Computed values

Crystal; Space group; Theory; Average volume per atom [Å3/atom]; expt.
gamma-Ti3O5; -; r2SCAN+U; 10.9; volume 10.68 Å³/atom (300 K, diffraction)
CdI2-type ZrTe2; -; r2SCAN+D4; 31.5; -
GdMnSi; P4/nmm; r2SCAN+rVV10; 19.6; -
tetragonal SrHfO3; -; r2SCAN; 13.7; -